Calculated properties

| Crystal | Space group | experiment | Functional | Average volume per atom [Å³/atom] |
|---|---|---|---|---|
| MgZrNi4 | F-43m | - | PBEsol | 13.0 |
| Y2AlSi2 | C2/m | Y2AlSi2 (Immm): volume 20.17 Å³/atom (diffraction) | PET-OMAD-S (machine-learned potential) | 19.8 |